DFT results

Q: What does PBEsol give for Al₂SiO₅ (Cmcm, #63)?
A: The computed smallest direct gap is 5.591 eV.
As measured, Al2SiO5 (Pnma) has a band gap of 9.1 eV (single crystal, XPS valence edge plus core-level electron energy loss onset).

Task: estimate the PBEsol result for RhTaO₄ (I4₁md, #109).
Answer: computed smallest direct gap 0.975 eV

Task: estimate the HSE06@PBE result for LiBiI₄ (Imma, #74) (+1% biaxial strain in the (001) plane).
Answer: computed smallest direct gap 2.616 eV

Task: estimate the HSE06 result for a sheet of Zr2SSe3.
Answer: computed smallest direct gap 1.088 eV

Task: estimate the HSE06+D3(BJ) result for In3Al2GaP3As3 (Cm).
Answer: computed smallest direct gap 1.849 eV

Q: What does r²SCAN give for Sc₃YIn₂Ga₃N₉ (P31m, #157)?
A: The computed smallest direct gap is 2.480 eV.

Task: estimate the PBEsol result for GaAlO3 (R3c) (-0.5% biaxial strain in the (0001) plane).
Answer: computed smallest direct gap 4.317 eV
When GaAlO3 (alloy, R-3c) is measured, the band gap is 6.45 eV (film, XPS energy-loss onset).

Q: What does HSE06 give for TiPtS4 (C2/m) (on the lattice of ZrPtS4)?
A: The computed smallest direct gap is 1.451 eV.

Q: What does HSE06 give for SnGe3Te4 (Cm)?
A: The computed smallest direct gap is 0.487 eV.

Task: estimate the HSEsol result for NbVO₅ (Cm, #8) (+1.6% biaxial strain in the (001) plane).
Answer: computed smallest direct gap 3.210 eV

Task: estimate the LDA (VWN) result for SnSSe (I2₁2₁2₁, #24).
Answer: computed smallest direct gap 1.077 eV

Q: What does GW (G0W0@LDA) give for PbTiO₃ (Amm2, #38) (on the lattice of BaTiO3)?
A: The computed smallest direct gap is 3.904 eV.